Ru5RhAl6 in P4/mmm
functional: HSE06 hybrid DFT
N(E) within ~0.4 eV of EF: 0.531 states/eV per atom

Y-Cu-Ag-Zn compound YCu2Ag2Zn2 in Imm2
functional: r2SCAN meta-GGA
enthalpy of formation: -0.18 eV atom⁻¹

ZrNi2Si2 in I4/mmm, -1.2% biaxial strain in the (001) plane
functional: DFT (PBEsol)
lowest zone-centre optic mode frequency (negative when imaginary): 178.3 cm-1

YGa in Cmcm
functional: PET-OMAD-S (machine-learned potential)
bulk modulus B: 64 GPa

cubic ZrPt3
functional: EAM (force field)
atomic volume: 17.5 Å^3/atom
experiment: volume = 15.88 Å³/atom (diffraction)

Li2ZrO3 in C2/c
functional: CAM-B3LYP
calculated minimum direct band gap: 9.601 eV
experiment: smallest direct gap = 5.5 eV (powder, UV-vis diffuse reflectance)

LiNO3 in R-3c
functional: DFT (PBEsol)
atomic volume: 9.5 Å^3/atom

yttrium indium nitride Y2InN in R-3m
functional: HSE06 hybrid DFT
calculated VBM–CBM gap: 0.00 eV

Ag2HgGeS3Te in Cm
functional: HSE12s
calculated VBM–CBM gap: 0.92 eV

PtTe in R-3m, +1.2% uniaxial strain along [1-100]
functional: DFT-LDA
N(E) within ~0.2 eV of EF: 0.471 states/eV per atom
average electron speed at the Fermi level: 7.885 10⁵ m/s

rubidium iridium sulfide RbIrS2 in P-3m1
functional: PET-MAD-S 1.6 (machine-learned potential)
atomic volume: 21.4 Å^3/atom

Ba2Zn4Al2SiGe in Amm2, uniaxial strain ε = -2.25% along [001]
functional: HSE06 hybrid DFT
N(E) within ~0.2 eV of EF: 0.323 states/eV per atom

Zn3SeTe2 in I-4m2
functional: PET-MAD-S 1.6+D3(BJ) (machine-learned potential)
lowest zone-centre optic mode frequency (negative when imaginary): 57.71 cm-1

K4H2ClBr in P2/m, P = 2 GPa
functional: r2SCAN+D3(BJ)
calculated minimum direct band gap: 4.565 eV

Ga2Al2BP5 in R3m
functional: PET-OMAD-S (machine-learned potential)
shear modulus (VRH average): 48.18 GPa
Hill-averaged Young's modulus: 122.5 GPa
second-order elastic constant C11: 154.0 GPa
second-order elastic constant C12: 57.07 GPa
second-order elastic constant C13: 47.85 GPa
second-order elastic constant C33: 191.6 GPa

titanium phosphide TiP in P-6m2
functional: LDA (VWN)
N(E) within ~0.2 eV of EF: 1.379 states/eV per atom
average electron speed at the Fermi level: 2.077 10⁵ m/s
spin polarization near the Fermi level: -0.74 %
maximum atom-resolved spin moment: 0.193 μB

B3N2P in I-4m2, uniaxial strain ε = +1.5% along [100]
functional: AM05
atomic volume: 7.7 Å^3/atom

Mg3SSeTe in Imm2
functional: TPSSh
calculated VBM–CBM gap: 2.71 eV

double perovskite Ba2ZnWO6
functional: DFT-LDA
remark: doubtful: it includes the strain energy of another functional's geometry
enthalpy of formation: -2.80 eV atom⁻¹

cesium tin gallium fluoride CsSnGaF6 in P1, uniaxial strain ε = -2.4% along [001]
functional: CAM-B3LYP
remark: doubtful: this method may have relaxed the cell to another structure than the given one; without LO-TO splitting
top zone-centre optical mode: 576 cm-1

La-Al compound La3Al in I4/mmm
functional: BEEF-vdW
enthalpy of formation: -0.17 eV atom⁻¹

Sc-Au-In compound Sc2AuIn in P4/mmm, P = 1 GPa
functional: HISS
remark: doubtful
average electron speed at the Fermi level: 6.909 10⁵ m/s

Zr-Nb-Zn compound Zr3NbZn2 in P4/mmm
functional: r2SCAN meta-GGA
room-temperature resistivity: 56.0 uOhm cm

Ru-Pt-Al compound Ru2PtAl3 in P4/mmm
functional: r2SCAN meta-GGA
ρph(300 K) in the ab plane: 6.664 uOhm cm
ρc (phonon-limited, 300 K): 9.133 uOhm cm
mean free path of electrons at 300 K: 20.40 nm

calcium magnesium oxide Ca3MgO4 in Cmmm
functional: r2SCAN meta-GGA
average ε∞: 3.478
long-wavelength index of refraction (isotropic average): 1.865

Ga2BP3 in Imm2
functional: DFT (PBEsol)
remark: without LO-TO splitting
top zone-centre optical mode: 697 cm-1

lanthanum indium silicide La2InSi in Fm-3m
functional: DFT (PBEsol)
N(E) within ~0.2 eV of EF: 0.882 states/eV per atom
average electron speed at the Fermi level: 3.815 10⁵ m/s
polarization-averaged intraband plasma energy: 4.156 eV
direction-averaged resistivity scaling figure of merit (ρ0λ): 14.90 10⁻¹⁶ Ω m²

Cu2CdSnSe2Te2 in Fmm2
functional: HSE06 hybrid DFT
remark: doubtful
calculated VBM–CBM gap: 0.53 eV

Al5P4Sb in I-4
functional: MGGAC
harmonic mean of the directional hole effective masses: 0.454 m_e

hafnium tin niobium selenide Hf2SnNbSe8 in P3m1
functional: rVV10
N(E) within ~0.4 eV of EF: 0.264 states/eV per atom

Zr-Ti-Zn compound Zr4TiZn in P4/mmm
functional: DFT (PBEsol)
enthalpy of formation: -0.06 eV atom⁻¹

silver gallium telluride AgGaTe2 in R3m
functional: r2SCAN meta-GGA
crystal density: 5.735 g/cm^3
mean nearest-neighbour distance: 2.646 angstrom
a-axis lattice constant: 4.477 angstrom
lattice parameter c: 21.66 angstrom
average of the 4 shortest interatomic distances from the Ga site: 2.730 angstrom
experiment: AgGaTe2 (chalcopyrite, I-42d): density = 6.05 g/cm³ (X-ray)